Simulation summary

## LaBi2FeO6 (R3)
GGA-PBE results
largest spin moment on one atom: 3.937 μB

## rhombohedral ordered Si₀.₅Sn₀.₅ (No. 166)
DFT-LDA results
elastic constant C13: 37.45 GPa
elastic constant C33: 130.4 GPa
elastic constant C44: 31.10 GPa
Poisson's ratio (Hill average): 0.289
Vickers hardness (empirical estimate): 4.401 GPa
longitudinal speed of sound in a polycrystal: 4.555 km/s

## monoclinic BeCd₄Te₈Zn₃ (No. 6), +1% (100) biaxial strain
PET-MAD-S 1.6 (machine-learned potential) results
volume: 31.2 Å³/atom

## rhombohedral ordered Cd₀.₄Zn₀.₆O (No. 160)
GGA-PBE results
formation energy: -1.22 eV/atom

## hexagonal MoRuSi (No. 189)
PET-OMat-S (machine-learned potential) results
lowest optical phonon at the zone centre (negative if imaginary): 91.25 cm⁻¹

## L21 AlAu₂Mn
GGA-PBEsol results
remark: without LO-TO splitting
highest zone-center phonon: 220 cm-1

## ZB gallium(III) arsenide
GW (G0W0 from PBEsol) results
theoretical band gap: 1.29 eV
experiment: band gap 1.43 eV (sphalerite, at Γ)

## CaMgAsI (Pmm2)
GGA-PBEsol results
theoretical band gap: 1.02 eV

## 3R-tungsten disulphide
PET-OMat-S (machine-learned potential) results
remark: doubtful: it includes the strain energy of another functional's geometry
formation energy: -0.81 eV/atom
experiment: WS2 (P63/mmc): formation enthalpy -259.4 kJ/mol (thermochemical tables)

## trigonal HfN₃NbTi (No. 156)
SCAN results
remark: doubtful: it includes the strain energy of another functional's geometry
formation energy: -1.65 eV/atom

## cubic CdFH (No. 216)
GW (G0W0 from PBE) results
theoretical band gap: 3.35 eV

## monoclinic Bi₂Li₃Sn₂ (No. 12)
vdW-DF results
density of states within about 0.2 eV of the Fermi level: 0.408 states/eV per atom

## Ti2Rh (I4/mcm)
r2SCAN meta-GGA results
volume: 16.5 Å³/atom

## rhombohedral Cu₃InO₂ (No. 166), 5 GPa
LDA (VWN) results
density of states within about 0.2 eV of the Fermi level: 0.106 states/eV per atom

## MgPtO2 (R-3m)
GGA-PBE results
formation energy: -1.45 eV/atom

## orthorhombic ordered Zr₀.₅Hf₀.₅Si (No. 59)
PET-OMAD-S (machine-learned potential) results
volume: 17.5 Å³/atom

## CaCoC2O6 (R-3)
r2SCAN meta-GGA results
largest spin moment on one atom: 2.720 μB

## monoclinic O₁₀Ta₃V (No. 6), +1.6% (001) biaxial strain, out-of-plane dimension fixed
GGA-PBE results
remark: doubtful
hole mass (harmonic mean over directions): 2.678 m_e

## hexagonal BiSbTe₄ (No. 187)
GGA-PBEsol results
lattice constant a: 4.074 Å
lattice constant c: 12.97 Å
density: 7.496 g/cm³
mean distance to the nearest neighbour: 3.109 Å

## rosiaite-type NiSb2O6 (P-31m)
GGA-PBEsol results
formation energy: -1.26 eV/atom

## monoclinic ReSnTe₆Ti (No. 8)
revPBE results
density of states within about 0.2 eV of the Fermi level: 0.418 states/eV per atom

## orthorhombic BrCl₂Cs₃ (No. 71)
r2SCAN meta-GGA results
electron effective mass: 0.39 m_e

## h-BN-type magnesia, initial structure: wurtzite
SevenNet-l3i5 (machine-learned potential) results
formation energy: -2.66 eV/atom
experiment: MgO (Fm-3m): formation enthalpy -601.2 kJ/mol, or -3.1157 eV/atom (from enthalpy of combustion of the metal)

## Au2O3I (R-3m)
SevenNet-0 (machine-learned potential) results
formation energy: 0.03 eV/atom